At the DFT (LDA) level, a (010) slab of Nb-Fe compound Nb<sub>8</sub>Fe (space group Fmmm, #69) (thickness t = 9.7 Å) shows a vacuum work function of 4.2 eV.

At the DFT (LDA) level, the lanthanum manganese germanide LaMnGe (space group P4/nmm, #129) shows a density of electronic states g(E) within roughly 0.4 eV on either side of the Fermi level of 0.965 states/eV per atom, a spin polarization near the Fermi level of -23.84 % and a highest spin moment of any atom of 3.909 μB. Experimentally, it has an ordered moment of 3.58 μB (for Mn, 2 K, neutron powder diffraction).

At the r2SCAN+rVV10 level, Al substituting for Co in HfCoSi (space group Pnma) (1 in 8) shows a density of electronic states g(E) within roughly 0.4 eV on either side of the Fermi level of 0.582 states/eV per atom.

According to MS1, the barium lead telluride BaPb<sub>4</sub>Te<sub>5</sub> (space group Immm, #71) (remark: doubtful: it includes the strain energy of another functional's geometry) has a ΔE<sub>f</sub> of -0.7 eV atom⁻¹.

According to PET-OMat-S (machine-learned potential), Ni<sub>5</sub>MgAsP (space group C2/c, #15) has a Voigt–Reuss–Hill shear modulus of 46.54 GPa, an aggregate Young's modulus Y (VRH) of 125.7 GPa, a maximum phonon frequency at Γ (simulation cell) of 423.7 cm⁻¹, an energy relative to the composition-weighted average of MgNi<sub>5</sub>P<sub>2</sub> and MgNi<sub>5</sub>As<sub>2</sub> in their Immm forms of 5.626 meV per atom, a Poisson's ratio (Voigt–Reuss–Hill average) of 0.351 and a v<sub>L</sub> (polycrystal) of 5.460 km s⁻¹.

According to DFT-HSE06, a neutral vacancy on the Ni sublattice (10-fold site) in Y-Ta-Ni compound YTa<sub>2</sub>Ni<sub>9</sub> (space group R-3m, #166) (36-site supercell, all Δμ = 0 relative to the elemental phases) (remark: doubtful: it includes the strain energy of another functional's geometry) has a formation energy E<sub>f</sub> of 1.5 eV.

According to r2SCAN0, the potassium indium bromide K<sub>4</sub>InBr<sub>5</sub> (space group I4/m, #87) has a theoretical largest gap near E<sub>F</sub> of 4.653 eV and a theoretical E<sub>LUMO</sub> − E<sub>HOMO</sub> of 4.653 eV.

At the DFT-HSE06 level, a 2D sheet of manganese sulfide MnS<sub>2</sub> (space group P-3m1, #164) (1L nanosheet) shows a net spin moment of 1.0 Bohr magnetons per atom.

At the DFT (LDA) level, a (010) slab of cobalt chromium phosphide CoCrP<sub>2</sub> (space group P2<sub>1</sub>/m, #11) (thickness t = 10.7 Å) (remark: doubtful: it includes the strain energy of another functional's geometry) shows a surface formation energy of 2.6 J/m².

According to OFR2, a Pb substitutional on Al (site 3 of 3) in scandium gallium aluminum nitride Sc<sub>2</sub>GaAl<sub>3</sub>N<sub>6</sub> (space group P4mm, #99) (site fraction 1/12) (remark: doubtful: it includes the strain energy of another functional's geometry) has a substitution energy E<sub>sub</sub> of 6.1 eV.

According to optB88-vdW, a neutral Sc-on-Ir antisite defect in Sc-Ir-Cu compound Sc<sub>2</sub>IrCu (space group P4/mmm, #123) (supercell of 32 atoms) has a density of electronic states g(E) within roughly 0.4 eV on either side of the Fermi level of 0.757 states/eV per atom.

At the rev-vdW-DF2 level, a 2D sheet of InSbS<sub>4</sub> (space group P2/m, #10) (1L nanosheet) shows a ΔE<sub>f</sub> of -0.3 eV atom⁻¹.

At the PET-OMat-S (machine-learned potential) level, Mg<sub>8</sub>SeTe<sub>7</sub> (space group Pmm2, #25) shows a volume per atom of 34 Å3/atom.

At the SG4 level, a (110) slab of Ag-In-Sn compound Ag<sub>2</sub>In<sub>3</sub>Sn<sub>2</sub> (space group C2/m, #12) (thickness t = 8.4 Å) shows a vacuum work function of 3.9 eV.

According to PET-MAD-S 1.6 (machine-learned potential), the Mg-Zr-Rh compound MgZrRh (space group Pnma, #62) has a bulk modulus B<sub>0</sub> of 120 GPa.

According to DFT-PBEsol, the La-Pd compound La<sub>3</sub>Pd (space group Cmcm, #63) has a Debye temperature from elastic wave velocities of 158.4 K.